## monoclinic Ca3Mg3N4 [C2]
DFT-LDA results
remark: doubtful
mean clamped-ion dielectric constant: 7.205
direction-averaged n(0): 2.684

## trigonal Ba3TiSn2O9 [P-3m1]
r2SCAN meta-GGA results
frequency of the lowest Γ-point optical mode (negative values denote imaginary frequencies): 99.19 cm⁻¹
average κL at room temperature: 6.854 W/m-K
lattice thermal conductivity perpendicular to the c axis at room temperature: 6.817 W/m-K
lattice thermal conductivity parallel to c (300 K): 6.926 W/m-K
orientation-averaged phonon thermal conductivity at room temperature for isotopically pure material: 6.900 W/m-K

## rhombohedral ordered Cd0.6Zn0.4S0.8Te0.2 [R3m]
DFT (PBEsol) results
volume: 24.2 Å³/atom

## orthorhombic TaMo3Ru4Au4 [Imm2]
DFT (PBEsol) results
enthalpy of formation: 0.13 eV atom⁻¹

## ZrMo3S5Te3 [P3m1]
HSE06+D3(BJ) results
bulk modulus B: 67 GPa

## trigonal HfSnS2Te2 [P3m1]
r2SCAN+rVV10 results
electronic density of states near the Fermi level (within about 0.2 eV): 0.446 states/eV per atom
stiffness matrix element C11: 58.48 GPa
stiffness matrix element C12: 52.68 GPa
stiffness matrix element C13: 16.09 GPa
stiffness matrix element C33: 29.41 GPa
stiffness matrix element C44: -31.48 GPa

## tetragonal ordered CuIn0.5Ga0.5S2 [I-4]
HISS results
calculated Eg^dir: 2.213 eV

## cubic NaBaAlH6 [F-43m]
r2SCAN meta-GGA results
enthalpy of formation: -0.41 eV atom⁻¹

## orthorhombic CuGeO3, -1.5% uniaxial strain along [010], other dimensions held
CHGNet 0.3.0+D3(BJ) (machine-learned potential) results
remark: not the ground state
frequency of the lowest Γ-point optical mode (negative values denote imaginary frequencies): 39.78 cm⁻¹

## monoclinic Pb3S2Se [C2/c]
r2SCAN meta-GGA results
remark: doubtful
harmonic mean of the directional hole effective masses: 0.146 mₑ

## orthorhombic FeAu3 [Pmmn]
PET-OMat-S (machine-learned potential) results
Hill-averaged shear modulus GH: 28.18 GPa
E_Hill: 79.11 GPa
νH: 0.404
longitudinal sound velocity vl (polycrystalline): 3.294 km/s
transverse wave speed cT in a polycrystalline solid: 1.324 km/s
θD^el: 174.6 K

## monoclinic Mg5ZnS2Te4 [Cm]
HISS results
longitudinal sound velocity vl (polycrystalline): 4.363 km/s
transverse wave speed cT in a polycrystalline solid: 2.199 km/s
θD^el: 239.8 K

## cubic AlTaO4 [F-43m], on the lattice of AlVO4
PBE0-1/3 results
remark: without LO-TO splitting
highest Γ-point phonon frequency: 1302 cm⁻¹

## NiPtAg2O4 [P2/m], +3% uniaxial strain along [010]
DSH results
remark: doubtful: the k-points may have missed a band edge, or a crossing of bands
calculated E_gap: 2.13 eV

## MgZn3O4 [P-43m], at 8 GPa
HSE06 hybrid DFT results
calculated E_gap: 3.06 eV
experiment: MgZn3O4 (alloy, P63mc): band gap 3.83 eV (film, optical absorption)

## orthorhombic Ta3MoSnP3 [Amm2], on the lattice of Ta3MoAsP3
r2SCAN+D3(BJ)-ATM results
electronic density of states near the Fermi level (within about 0.2 eV): 0.360 states/eV per atom